Simulation summary

Formula & Space group & System & Functional & Remark & Mean atomic volume [A^3/atom] & experimental value \\
\hline
VSi2 & I4/mmm & - & vdW-DF-cx & - & 12.8 & VSi2 (P6422): volume 12.82 Å³/atom (diffraction) \\
ErRuNiSi2 & I-4m2 & - & MACE-MPA-0 (machine-learned potential) & - & 15.7 & - \\
TaTiSi₂ & Cmmm & - & GGA-PBE & - & 15.4 & - \\
ordered Hf₀.₅Zr₀.₂₅Ti₀.₂₅N & Cm & (001) biaxial strain, ε = +3% & DFT-LDA & - & 11.2 & - \\
half-Heusler MgAuSn & F-43m & at 3 GPa & PET-MAD-S 1.6 (machine-learned potential) & - & 21.4 & MgAuSn (F-43m) at ambient pressure: volume 21.95 Å³/atom (diffraction) \\
β-iron selenide & P4/nmm & - & r2SCAN+rVV10 & not the ground state; doubtful & 18.1 & volume 19.66 Å³/atom (295 K, diffraction) \\
ordered Mg₀.₅Zn₀.₅Se₀.₂₅Te₀.₇₅ & Fmm2 & - & DFT-LDA & - & 28.4 & - \\
CrMoC2 & R-3m & -1% biaxial strain in the (0001) plane & MACE-MPA-0 (machine-learned potential) & - & 9.3 & - \\
rock-salt niobium carbide & - & at p = 4.5 GPa & optB88-vdW & - & 11.2 & NbC (Fm-3m) at ambient pressure: volume 11.16 Å³/atom (diffraction) \\
ordered In₀.₅Al₁.₅O₃ & R3 & (101̄0) biaxial strain, ε = -0.75% & MACE-MPA-0 (machine-learned potential) & - & 9.6 & - \\
LaCrTeO₆ & P3̄1c & - & r2SCAN meta-GGA & - & 13.4 & - \\
cesium germanium iodide & P2₁/m & - & GGA-PBEsol & - & 41.8 & CsGeI3 (R3m): volume 42.79 Å³/atom (293 K, diffraction) \\
Ti₅V₂C₂N₅ & R3m & - & GGA-PBE & - & 9.5 & - \\
BaCd2Sb2 & P-3m1 & - & PBE+D3(BJ) & - & 32.1 & - \\
CoPd & P-6m2 & +2.4% uniaxial strain along [11-20] & MEAM (force field) & - & 13.3 & - \\
hexagonal WSi2 & P6222 & - & MACE-MPA-0 (machine-learned potential) & - & 13.4 & WSi2 (I4/mmm): volume 13.48 Å³/atom (diffraction) \\
FeAl₂F₉ & P3̄m1 & (0001) biaxial strain, ε = -1% & GGA-PBE & - & 13.0 & - \\
TlCu₃O₂ & R3̄m & - & GGA-PBEsol & - & 16.4 & - \\
W7Mo & P-4m2 & +1% uniaxial strain along [110] & EAM (force field) & - & 16.7 & - \\
AlTaO4 & P-4m2 & - & SevenNet-l3i5 (machine-learned potential) & - & 10.1 & AlTaO4 (C2/m): volume 11.73 Å³/atom (diffraction) \\
HfSnS₂Se₂ & Pm & at p = 2 GPa & rev-vdW-DF2 & - & 23.4 & - \\
3R-copper indium oxide & - & (101̄0) biaxial strain, ε = +0.8% & PET-MAD-S 1.6 (machine-learned potential) & - & 13.8 & unstrained CuInO2 (R-3m): volume 13.60 Å³/atom (diffraction) \\
Cs3AuSe & P63/mmc & - & PET-OMAD-S (machine-learned potential) & - & 52.7 & - \\
TiNiGe & Pnma & at p = 6 GPa & GGA-PBEsol & - & 13.1 & - \\
B2 MnNi & Pm-3m & - & r2SCAN meta-GGA & - & 12.5 & volume 13.23 Å³/atom (diffraction) \\
copper gallium oxide & I4mm & at p = 8 GPa & r2SCAN+D3(BJ) & - & 11.4 & CuGaO2 (R-3m) at ambient pressure: volume 11.32 Å³/atom (diffraction) \\
MgNiTe₂ & P4̄m2 & - & MACE-MPA-0 (machine-learned potential) & - & 28.9 & - \\
Sn₂CdS₃ & P3̄m1 & - & GGA-PBE & - & 23.7 & - \\
Ca3Hf3Cd2C2 & P-4m2 & - & GGA-PBEsol & - & 20.6 & - \\
ordered W₀.₇₅Mo₀.₂₅S₀.₅Se₁.₅ & P3m1 & - & PBE+D3(BJ) & - & 19.2 & - \\
ordered Ge₀.₅Sn₀.₅ZrO₄ & Amm2 & - & GGA-PBEsol & - & 11.0 & - \\
Hf₂ZrGeO₈ & P4̄m2 & at p = 1.5 GPa & PET-OMat-S (machine-learned potential) & - & 11.1 & - \\